Simulation summary

compound  space group  system  theory  result  measured
RbCo3O6  C2/m  +1% biaxial strain in the (010) plane  PBEsol  length of lattice vector a 4.886 angstrom; lattice constant b 8.343 angstrom; lattice parameter c 6.822 angstrom; density 4.403 g/cm3; mean nearest-neighbor separation 1.968 angstrom; minimum first-shell distance around O 1.867 angstrom  -
barium nickelate  P63mc, No. 186  -  PBEsol  length of lattice vector a 5.585 angstrom; lattice parameter c 4.786 angstrom; density 6.269 g/cm3; mean nearest-neighbor separation 2.056 angstrom; minimum first-shell distance around Ba 2.801 angstrom; maximum distance from Ba to its first-shell neighbors 3.491 angstrom  a = 5.631, c = 4.808 Å (diffraction)
Co8AgNiPt2  P2/m, No. 10  +2% uniaxial strain parallel to [010]  PBEsol  length of lattice vector a 5.116 angstrom; lattice constant b 3.633 angstrom; lattice parameter c 8.083 angstrom; density 11.96 g/cm3; mean nearest-neighbor separation 2.444 angstrom; minimum first-shell distance around Ag 2.558 angstrom  -
CGeSi3  C2/m, No. 12  -  PBEsol  length of lattice vector a 11.74 angstrom; lattice constant b 3.521 angstrom; lattice parameter c 8.943 angstrom; density 3.459 g/cm3; mean nearest-neighbor separation 2.048 angstrom; angle between the a and c axes of the conventional cell 118.7 °  -
Hf2TiO5  Cmc21  at 4 GPa  r2SCAN  length of lattice vector a 3.951 angstrom; lattice constant b 10.40 angstrom; lattice parameter c 10.38 angstrom; density 7.555 g/cm3; mean nearest-neighbor separation 2.036 angstrom; minimum first-shell distance around Hf 1.989 angstrom  -
Sn2InCuO6  R3, No. 146  -1.5% uniaxial strain parallel to [0001]  r2SCAN  length of lattice vector a 5.422 angstrom; lattice parameter c 14.51 angstrom; density 6.900 g/cm3; mean nearest-neighbor separation 2.047 angstrom; minimum first-shell distance around Sn 2.033 angstrom; maximum distance from Sn to its first-shell neighbors 2.135 angstrom  -
CuYSe2  C2/m, No. 12  -  HSE06  length of lattice vector a 14.71 angstrom; lattice constant b 4.083 angstrom; lattice parameter c 7.111 angstrom; density 5.482 g/cm3; mean nearest-neighbor separation 2.565 angstrom; angle between the a and c axes of the conventional cell 118.3 °  CuYSe2 (trigonal, P-3): density 5.57 g/cm³ (X-ray)
PbZnSSe  R3m  at 0.5 GPa  r2SCAN+rVV10  length of lattice vector a 3.941 angstrom; lattice parameter c 71.96 angstrom; density 5.923 g/cm3; mean nearest-neighbor separation 2.529 angstrom; minimum first-shell distance around Se 2.404 angstrom; maximum distance from Se to its first-shell neighbors 2.806 angstrom  -
Zn6TeS5  P31m, No. 157  -  PBEsol  length of lattice vector a 6.695 angstrom; lattice parameter c 6.344 angstrom; density 4.587 g/cm3; mean nearest-neighbor separation 2.344 angstrom  -
Al4Co3  I4/mmm, No. 139  biaxial ε∥ = +0.75%, (001) plane  PBEsol  length of lattice vector a 3.014 angstrom; lattice parameter c 19.12 angstrom; density 5.443 g/cm3; mean nearest-neighbor separation 2.431 angstrom; minimum first-shell distance around Co 2.380 angstrom; maximum distance from Co to its first-shell neighbors 3.014 angstrom  -
In4NAs2Sb  R3m  -1% uniaxial strain along [0001]  r2SCAN  length of lattice vector a 4.204 angstrom; lattice parameter c 41.49 angstrom; density 5.841 g/cm3; mean nearest-neighbor separation 2.484 angstrom; minimum first-shell distance around Sb 2.740 angstrom; maximum distance from Sb to its first-shell neighbors 2.820 angstrom  -
GaRuMg  Cmcm, No. 63  -  r2SCAN  length of lattice vector a 4.398 angstrom; lattice parameter c 4.481 angstrom; density 6.921 g/cm3; mean nearest-neighbor separation 2.543 angstrom  -
Sc4AsTeSeS  P2/m, No. 10  -  r2SCAN  length of lattice vector a 6.711 angstrom; lattice constant b 3.867 angstrom; lattice parameter c 6.822 angstrom; density 4.897 g/cm3; mean nearest-neighbor separation 2.669 angstrom  -
Ni4Co  R-3m, No. 166  -1.2% uniaxial strain parallel to [0001]  PBEsol  length of lattice vector a 2.453 angstrom; lattice parameter c 29.66 angstrom; density 9.469 g/cm3; mean nearest-neighbor separation 2.426 angstrom; minimum first-shell distance around Co 2.423 angstrom; maximum distance from Co to its first-shell neighbors 2.453 angstrom  -
Ni3Hf2Si4  P-3m1, No. 164  -  r2SCAN  length of lattice vector a 3.824 angstrom; lattice parameter c 10.72 angstrom; density 7.889 g/cm3; mean nearest-neighbor separation 2.329 angstrom  -
Mo3Se4Te2  P3m1, No. 156  -  r2SCAN+D3(BJ)  length of lattice vector a 3.376 angstrom; lattice parameter c 20.71 angstrom; density 6.977 g/cm3; mean nearest-neighbor separation 2.593 angstrom  -
barium tetragermanate  P321, No. 150  biaxial ε∥ = -0.8%, (11-20) plane  r2SCAN  length of lattice vector a 11.60 angstrom; lattice parameter c 4.717 angstrom; density 5.145 g/cm3; mean nearest-neighbor separation 1.827 angstrom; minimum first-shell distance around Ge 1.737 angstrom; maximum distance from Ge to its first-shell neighbors 1.901 angstrom  unstrained BaGe4O9 (P321): a = 11.61, c = 4.74 Å (X-ray powder diffraction); unstrained BaGe4O9 (hexagonal): density 5.09 g/cm³
Y2CoNi4Si3  P-4m2  -  PBEsol  length of lattice vector a 3.894 angstrom; lattice parameter c 9.474 angstrom; density 6.424 g/cm3; mean nearest-neighbor separation 2.428 angstrom; minimum first-shell distance around Si 2.284 angstrom; maximum distance from Si to its first-shell neighbors 2.303 angstrom  -
rhombohedral MoLu6O12  -  -3% uniaxial strain parallel to [0001]  r2SCAN  length of lattice vector a 9.692 angstrom; lattice parameter c 8.863 angstrom; density 9.243 g/cm3; mean nearest-neighbor separation 2.069 angstrom; minimum first-shell distance around Mo 1.929 angstrom; maximum distance from Mo to its first-shell neighbors 1.929 angstrom  unstrained MoLu6O12 (R-3): a = 9.594, c = 9.127 Å (powder X-ray diffraction)
Ta5Fe  Cmmm  no spin  r2SCAN  length of lattice vector a 4.640 angstrom; lattice constant b 13.48 angstrom; lattice parameter c 3.210 angstrom; density 15.89 g/cm3; mean nearest-neighbor separation 2.711 angstrom  -
Pd3Si4  R-3m  +2.4% biaxial strain in the (0001) plane  r2SCAN  length of lattice vector a 3.890 angstrom; lattice parameter c 26.00 angstrom; density 6.312 g/cm3; mean nearest-neighbor separation 2.490 angstrom; minimum first-shell distance around Si 2.426 angstrom; maximum distance from Si to its first-shell neighbors 2.671 angstrom  -
Y3ScO6  R3  -1.6% uniaxial strain along [0001]  HSE06  length of lattice vector a 5.678 angstrom; lattice parameter c 14.57 angstrom; density 4.994 g/cm3; mean nearest-neighbor separation 2.159 angstrom; minimum first-shell distance around Sc 2.098 angstrom; maximum distance from Sc to its first-shell neighbors 2.181 angstrom  -
GaS  R-3m  -  HSE06+D3  length of lattice vector a 3.593 angstrom; lattice parameter c 23.72 angstrom; density 3.824 g/cm3; mean nearest-neighbor separation 2.330 angstrom; minimum first-shell distance around S 2.330 angstrom; maximum distance from S to its first-shell neighbors 2.330 angstrom  a = 3.605, c = 23.45 Å (3-layer polytype, powder X-ray diffraction); GaS (hexagonal (lamellar), P63/mmc): density 3.86 g/cm³
NbS3-I  P-1  +0.8% biaxial strain in the (001) plane  HSE06+D3  length of lattice vector a 4.988 angstrom; lattice constant b 6.741 angstrom; lattice parameter c 9.225 angstrom; density 4.077 g/cm3; mean nearest-neighbor separation 2.230 angstrom; minimum first-shell distance around S 1.990 angstrom  NbS3 (P-1): a = 4.963, b = 6.73, c = 9.144 Å (single crystal, single-crystal X-ray diffraction, on the paper's own axes); unstrained NbS3 (distorted ZrSe3 type, P-1): density 4.143 g/cm³